* hexagonal Zr3In (space group No. 194), on the lattice of Ti3In: r²SCAN phonon-limited resistivity at 300 K 45 μΩ cm
* rhombohedral MgGa4P4S (space group No. 160): GGA-PBEsol (remark: doubtful) static dielectric constant 12
* monoclinic ordered Al0.25Ga0.75Se (space group No. 5): HSE calculated band gap 1.8 eV
* tetragonal CaPbCl4 (space group No. 123): r²SCAN volume 27 Å³ per atom
* monoclinic CaSiP2O8 (space group No. 12): r²SCAN electron effective mass 0.53 electron masses
* monoclinic Zr2TeSe6 (space group No. 12): M06-SX calculated band gap 1.3 eV
* monoclinic P (space group No. 10), -0.5% uniaxial strain along [010]: HSE06+D3(BJ) (remark: without LO-TO splitting) highest zone-center phonon 499 cm⁻¹; vs experiment: unstrained P (orthorhombic A17 black phosphorus, Cmce): highest zone-centre phonon 467 cm⁻¹ (Raman)
* orthorhombic ordered Sc0.5Ga0.5N (space group No. 59): PET-OMAD-S (machine-learned potential) formation energy -1.1 eV per atom
* tetragonal Ta2ZnAl (space group No. 139): LDA (remark: without LO-TO splitting) highest zone-center phonon 329 cm⁻¹
* tetragonal ordered In0.4Ga0.6N (space group No. 119), at 2 GPa: r²SCAN50+SOC calculated band gap 4.5 eV; vs experiment: In0.4Ga0.6N (alloy, P63mc): band gap 2.05 eV (film, optical transmission)
* YRhInAl4 (space group P4/mmm): r²SCAN+SOC formation energy -0.7 eV per atom
* tetragonal Ti2Se (space group No. 129): LDA (remark: doubtful: it relaxed to a cell whose proportions differ from the given one's by over 8%) calculated band gap 0.0 eV
* orthorhombic Mg4MnSe2Te3 (space group No. 44): HSE (remark: not the ground state) lattice constant a 4.435 Å, lattice constant b 4.434 Å, lattice constant c 30.95 Å, density 3.781 g/cm³, mean distance to the nearest neighbour 2.686 Å
* hexagonal MgHf4InC2 (space group No. 187): GGA-PBEsol elastic constant C33 213.3 GPa, elastic constant C44 26.82 GPa, Poisson's ratio (Hill average) 0.293, longitudinal speed of sound in a polycrystal 4.326 km/s, transverse speed of sound in a polycrystal 2.341 km/s, elastic Debye temperature 299.3 K
* trigonal In3Al3NP5 (space group No. 156), +1% uniaxial strain along [1-100]: r²SCAN lattice constant a 3.941 Å, lattice constant c 19.23 Å, density 3.841 g/cm³, mean distance to the nearest neighbour 2.341 Å, shortest distance from N to its first shell of neighbours 2.169 Å, longest distance from N to its first shell of neighbours 2.352 Å
* In4BiSb3 (space group P-43m), +2.4% uniaxial strain along [001]: MACE-MPA-0 (machine-learned potential) volume 37 Å³ per atom